First-principles data

We ran r2SCAN+rVV10 on Pt2S2SeTe (P3m1) (remark: doubtful) and found that its density of states within about 0.4 eV of the Fermi energy is 0.519 states/eV per atom.

We ran GGA-PBE on Hg3 Se1 Te2 (Imm2) (remark: doubtful) and found that its Hill-averaged shear modulus G_H is 13.02 GPa, its VRH Young's modulus is 34.91 GPa, its ν_VRH is 0.341, its longitudinal sound velocity v_l (polycrystalline) is 2.688 km/s, its transverse sound velocity v_t of the polycrystalline aggregate is 1.322 km/s and its Debye temperature from elastic wave velocities is 135.4 K.

When Bi1 Hf2 K1 O6 (Amm2) (at a pressure of 5 GPa) is calculated with GGA-PBEsol, the theoretical energy gap is 3.58 eV.

When tetragonal strontium magnesium tungstate (+0.8% strain applied along the [001] axis) is calculated with GGA-PBEsol, the theoretical energy gap is 3.03 eV. Measurements on unstrained Sr2MgWO6 (I4/m) find a band gap of 3.6 eV (powder, diffuse reflectance).

We ran GGA-PBEsol on Na4TiSiF12 (R-3m) (on the lattice of Na4MnSiF12) and found that its theoretical energy gap is 5.05 eV.

When Cl2 Cu1 Li1 (P4/mmm) is calculated with GGA-PBEsol, the harmonic average of the effective mass of holes over crystal directions is 0.869 m0.

When As2SiO5 (Cmc21) is calculated with GGA-PBE, the ΔE_f is -1.70 eV per atom.

When dihafnium nitride (P42/mnm) (biaxial ε_∥ = +2%, (001) plane) is calculated with GGA-PBEsol (remark: doubtful), the E(ε) − E(0) is 15.73 meV per atom.

We ran PBE+D3 on indium(II) selenide (R3m) (biaxial ε_∥ = +1.5%, (0001) plane) and found that its volume per atom is 30.5 A^3/atom.

When O2 Sn1 Zn1 (P21/m) is calculated with PBE+D3(BJ), the electron effective mass m* is 0.39 m0.

We ran PW91 on CsCl-type TiRu and found that its density of states within about 0.2 eV of the Fermi energy is 0.264 states/eV per atom and its mean Fermi velocity ⟨v_F⟩ is 6.986 10⁵ m/s.

We ran GGA-PBE on Cr2 N5 Ta1 V2 (R3m) (at a pressure of 4 GPa) (remark: doubtful) and found that its volume per atom is 9.2 A^3/atom.

We ran PBE+D3(BJ) on C2 Cu1 N2 S2 (P-1) and found that its ΔE_f is 0.23 eV per atom.

We ran r²SCAN on alpha-lanthanum metaborate (+2.4% biaxial strain parallel to (001), zero out-of-plane strain) and found that its theoretical energy gap is 5.34 eV.

We ran GGA-PBE on Ca2 O6 Sn1 Ti1 (Pmm2) and found that its volume per atom is 13.1 A^3/atom.

When Mo1 S2 Se2 Ta1 (P3m1) (at a pressure of 4.5 GPa) is calculated with PBE+D3(BJ), the volume strain ε_V is -6.642 %.

We ran RPBE on AuAg2In (P3m1) and found that its density of states within about 0.2 eV of the Fermi energy is 0.249 states/eV per atom and its mean Fermi velocity ⟨v_F⟩ is 10.79 10⁵ m/s.

We ran r²SCAN on Nb2 Ru4 Ta1 Ti1 (Amm2) and found that its density of states within about 0.2 eV of the Fermi energy is 0.872 states/eV per atom.

We ran GGA-PBEsol on Ge1 Si1 Ta1 Zr1 (Pmm2) and found that its theoretical density is 9.062 g/cm³, its average nearest-neighbour interatomic distance is 2.649 Å, its unit cell dimension a is 3.760 Å, its length of lattice vector b is 7.493 Å, its c-axis lattice parameter is 4.850 Å and its average Ta-site bond length (10 nearest neighbors) is 2.844 Å.

When MnAl3O6 (R3) is calculated with GGA-PBEsol, the DOS at the Fermi level is 0.535 states/eV per atom, the spin polarization near the Fermi level is 100 % and the largest on-site spin moment is 3.234 μ_B.

We ran HSE06@PBE on As2 Cd2 Sr1 (P-3m1) and found that its theoretical direct gap E_g,dir is 0.879 eV.

When Nb1 S3 Tl1 (Pnma) is calculated with r²SCAN, the theoretical density is 5.546 g/cm³, the average nearest-neighbour interatomic distance is 2.512 Å, the unit cell dimension a is 9.318 Å, the length of lattice vector b is 3.519 Å, the c-axis lattice parameter is 14.37 Å and the average Nb-site bond length (6 nearest neighbors) is 2.488 Å.

We ran MACE-MPA-0 (machine-learned potential) on Ca1 Te4 Zn3 (Amm2) (remark: without LO-TO splitting) and found that its highest optical phonon frequency at Γ is 215 cm⁻¹.

When lead(II) zirconate (Amm2) (+3% biaxial strain parallel to (100), zero out-of-plane strain) is calculated with HSE06@PBE, the theoretical energy gap is 3.68 eV.